First-principles data

Crystal	Symmetry	Case	experiment	Functional	Remark	Result
SrCa3	Pm-3m	-	-	GGA-PBEsol	-	volume 43.3 Å³/atom
TiSiO4	Pmma	-	-	rigid-ion Morse (force field)	without LO-TO splitting	highest zone-center phonon 1058 cm-1
In5SbAs4	I-4m2	-	-	GGA-PBEsol	-	volume 29.4 Å³/atom
SrAl2HfO6	R32	-	-	GGA-PBEsol	-	electron effective mass 0.66 m_e
Cs2AgYBr6	I4/mmm	-	-	GGA-PBEsol	-	volume 34.1 Å³/atom
SiO2	I4/mmm	-	SiO2 (P3221): volume 12.57 Å³/atom (diffraction)	GGA-PBE	-	volume 17.8 Å³/atom
AgAsO2	C2	+1.5% uniaxial strain along [001]	-	GGA-PBEsol	-	lowest optical phonon at the zone centre (negative if imaginary) 49.49 cm⁻¹; mean electronic relative permittivity 4.621; long-wavelength refractive index (mean over directions) 2.150
MnO	R-3m	-	ordered moment 4.7 μB (NaCl type, rhombohedrally distorted, for Mn)	LDA	-	largest spin moment on one atom 4.225 μB
LaNaTi2O6	P4/mmm	-	-	MACE-MPA-0 (machine-learned potential)	without LO-TO splitting	highest zone-center phonon 781 cm-1
Mg3Pb3S4Se2	Cm	-	-	GGA-PBEsol	-	calculated band gap 0.87 eV
cubic SbK3	Fm-3m	-	volume 38.29 Å³/atom (diffraction)	r²SCAN	-	volume 37.8 Å³/atom
BiNb2PS4	P-3m1	-	-	GGA-PBE	-	density 5.647 g/cm³; mean distance to the nearest neighbour 2.509 Å; lattice constant a 3.346 Å; lattice constant c 16.80 Å; mean distance from the P site to its 2 nearest neighbours 2.435 Å